Computed values

## NaYTe₂ in No. 160
DFT-r2SCAN results
average volume per atom: 32.5 Å^3/atom

## Cu₉O₂(PO₄)₄(OH)₂ in No. 2
DFT-r2SCAN results
average volume per atom: 10.8 Å^3/atom
measured: volume = 10.77 Å³/atom (297 K, diffraction)

## beta-Fe₂O(PO₄)
DFT-HSE06 results
average volume per atom: 11.2 Å^3/atom
measured: volume = 11.13 Å³/atom (17 K, diffraction)

## Cr3Ni in Pm-3m, no spin
DFT-r2SCAN results
average volume per atom: 11.1 Å^3/atom

## Sc₂NiSi₂ in No. 127
DFT-r2SCAN results
average volume per atom: 15.9 Å^3/atom

## CsCuF₆ in No. 148
DFT-r2SCAN results
average volume per atom: 16.4 Å^3/atom

## GdCu2NiO6 in P-1
DFT-r2SCAN results
average volume per atom: 12.9 Å^3/atom

## Zr₃Se₄S₂ in No. 12
DFT-r2SCAN results
average volume per atom: 26.1 Å^3/atom